Simulation summary

DFT (PBE) gives monoclinic TaRuO4 (P21/c) a maximum atom-resolved spin moment of 0.450 μB.
DFT (r2SCAN) gives cubic ordered Ge0.5Sn2.5N4 (F-43m) (-1.5% [001] uniaxial strain) a crystallographic density Dx of 7.330 g cm⁻³, a nearest-neighbor distance averaged over all atoms of 2.048 angstrom, a minimum first-shell distance around Ge of 1.964 angstrom, a longest Ge–X distance (X = first-shell neighbor) of 1.964 angstrom and an average transverse strain of 0.480 %.
DFT-LDA gives a 2D sheet of ZrSSe a VBM depth below vacuum of 6.0 eV.
MACE-MPA-0 (machine-learned potential) predicts that monoclinic In4PAsSb2 (Cm) (+2% equibiaxial strain in (001)) has an E_strained − E_unstrained of 4.815 meV/atom and a ⟨σ∥⟩ (tension positive) of 1.197 GPa.
DFT (PBEsol) predicts that cubic TaC (Fm-3m) (at the lattice parameters of ZrC) (remark: doubtful; without LO-TO splitting) has a highest phonon wavenumber at q = 0 (without LO–TO splitting) of 395 cm^-1.
DFT (PBEsol) predicts that monoclinic MoW2Ta2C5 (C2) (pressurized to 8 GPa) has a V/N of 10 A^3/atom.
DFT (PBEsol) gives monoclinic Mn2CuAsSe4 (Cm) a formation energy per atom of -0.1 eV per atom.
DFT (PBE) gives trigonal Ga2ZnPt (P-3m1) a crystallographic density Dx of 9.135 g cm⁻³, a nearest-neighbor distance averaged over all atoms of 2.589 angstrom, a lattice parameter a of 4.033 angstrom, a cell parameter along the c axis of 5.161 angstrom and an avg. NN distance at the Ga site (6 neighbors) of 2.665 angstrom.
DFT (PBE) predicts that rhombohedral ordered AlP0.6As0.4 (R3m) has a crystallographic density Dx of 2.864 g cm⁻³, a nearest-neighbor distance averaged over all atoms of 2.406 angstrom, a lattice parameter a of 3.956 angstrom, a cell parameter along the c axis of 48.46 angstrom and an avg. NN distance at the Al site (4 neighbors) of 2.423 angstrom.
revPBE+D3(BJ) predicts that ZnSnN2 (Ima2) (remark: doubtful: it includes the strain energy of another functional's geometry) has a formation energy per atom of 0.5 eV per atom.
SevenNet-0 (machine-learned potential) gives cubic TaNaO3 (+3% biaxial strain in (001), no Poisson relaxation) an E_strained − E_unstrained of 32.80 meV/atom and a ⟨σ∥⟩ (tension positive) of 13.00 GPa.
WC predicts that rhombohedral NbSiCSn (R3m) (pressurized to 3 GPa) has a density of states within about 0.2 eV of the Fermi energy of 0.704 states/eV per atom.
DFT (r2SCAN) predicts that cubic CaTlBr3 (Pm-3m) has a V/N of 36 A^3/atom.
DFT (PBE) gives CdMnS2 (P3m1) (on the lattice of CdMnSe2) a magnetic moment of 1.2 μB per atom.
DFT (PBE) predicts that tetragonal Ti2SrBaO6 (P4/mmm) has a calculated minimum direct energy gap of 2.091 eV. When Ti2SrBaO6 (alloy, Pm-3m) is measured, the smallest direct gap is 3.96 eV (film, optical transmittance).
PET-MAD-S 1.6 (machine-learned potential) predicts that trigonal AlInPAs (P3m1) (+3% [11-20] uniaxial strain) has an E_strained − E_unstrained of 6.076 meV/atom and a σ (uniaxial, tension positive) of 2.655 GPa.
DFT (PBE) predicts that tetragonal HfZrGeSnO8 (I-4) has a calculated minimum direct energy gap of 3.374 eV.
PBE+D3(BJ) gives zinc-blende AlAs (F-43m) (at 4 GPa) an ε(0) of 11. Measurements on AlAs (zincblende, F-43m) at ambient pressure find a static permittivity of 10.1 (298 K).
DFT (PBEsol) gives tetragonal GaIn2Sb3 (I-4m2) a bulk modulus of 45 GPa.
rVV10 predicts that hexagonal MnNBr (P-6m2) (remark: not the ground state) has a formation energy per atom of -0.2 eV per atom.
MACE-MPA-0+D3(BJ) (machine-learned potential) gives tetragonal NbLuO4 (P-4m2) (remark: without LO-TO splitting) a highest phonon wavenumber at q = 0 (without LO–TO splitting) of 647 cm^-1.
PET-OMat-S (machine-learned potential) predicts that tetragonal VHfS4 (P-4m2) has a wavenumber of the lowest-lying optical phonon at the Brillouin zone centre (negative if imaginary) of -93.86 cm^-1.
DFT (PBEsol) predicts that tetragonal Nb5ZrCN5 (P4mm) (-1.6% [001] uniaxial strain) (remark: doubtful) has an E_strained − E_unstrained of 5.376 meV/atom.
PET-OMat-S (machine-learned potential) gives tetragonal Pt2Co3Fe5 (P4/mmm) (remark: without LO-TO splitting) a highest phonon wavenumber at q = 0 (without LO–TO splitting) of 262 cm^-1.